hexagonal epsilon-niobium nitride by r2SCAN => dω/dP of the highest-frequency phonon 2.6 cm-1/GPa, Grüneisen parameter of the highest-frequency mode 1.53, min. Grüneisen γ (modes ≥ 50 cm-1) 1.53, elastic bulk modulus 312 GPa; vs expt.: NbN (hexagonal epsilon, P63/mmc): bulk modulus = 373 GPa (ceramic, 300 K, ultrasonic measurements)
Tm2Cu2In in P4/mbm by r2SCAN => dω/dP of the highest-frequency phonon 3.7 cm-1/GPa, Grüneisen parameter of the highest-frequency mode 1.65, min. Grüneisen γ (modes ≥ 50 cm-1) 0.9, elastic bulk modulus 83 GPa
RbBa<sub>4</sub>Sb<sub>3</sub>O in I4/mcm by r2SCAN+rVV10 => dω/dP of the highest-frequency phonon 4.0 cm-1/GPa, Grüneisen parameter of the highest-frequency mode 0.38, min. Grüneisen γ (modes ≥ 50 cm-1) 0.1, elastic bulk modulus 28 GPa
CaSnF<sub>6</sub> in Fm-3m by r2SCAN => dω/dP of the highest-frequency phonon 12.3 cm-1/GPa, Grüneisen parameter of the highest-frequency mode 1.20, min. Grüneisen γ (modes ≥ 50 cm-1) -1.6, elastic bulk modulus 62 GPa